| formula | symmetry | system | experimental value | functional | result |
|---|---|---|---|---|---|
| Hf3CN2 | C2/m | - | - | r2SCAN | density 13.49 g/cm³; mean distance to the nearest neighbour 2.254 Å; lattice constant a 10.19 Å; lattice constant b 4.543 Å; lattice constant c 6.451 Å; β of the conventional cell 108.3 ° |
| WMo3S4Se4 | P3m1 | under biaxial strain of +1% in the (0001) plane | - | PBE+D3(BJ) | volume 18.8 Å³ per atom |
| TaMn3B4 | Pm | - | - | PBE | volume 9.1 Å³ per atom |
| Na4AgCoO4 | Pmn21 | - | - | PBE+U | lattice constant a 7.227 Å; lattice constant b 6.756 Å; lattice constant c 6.119 Å |
| rhombohedral GeSe | R3m | - | GeSe (orthorhombic, Pnma): band gap = 1.16 eV | r2SCAN | calculated band gap 0.47 eV |
| Si-XII | - | - | Si (Fd-3m): volume = 20.02 Å³/atom (298 K, diffraction) | Tersoff (force field) | volume 18.2 Å³ per atom |
| Ti2Ag | I4/mmm | - | a = 2.95 Å (MoSi2 type (C11b)) | PBEsol | lattice constant a 2.892 Å; lattice constant c 11.87 Å; density 6.811 g/cm³; mean distance to the nearest neighbour 2.806 Å; shortest distance from Ti to its first shell of neighbours 2.766 Å; longest distance from Ti to its first shell of neighbours 2.892 Å |
| purple plague (AuAl2) | Fm-3m | - | volume = 18.00 Å³/atom (diffraction) | PET-MAD-S 1.6 (machine-learned potential) | volume 18.3 Å³ per atom |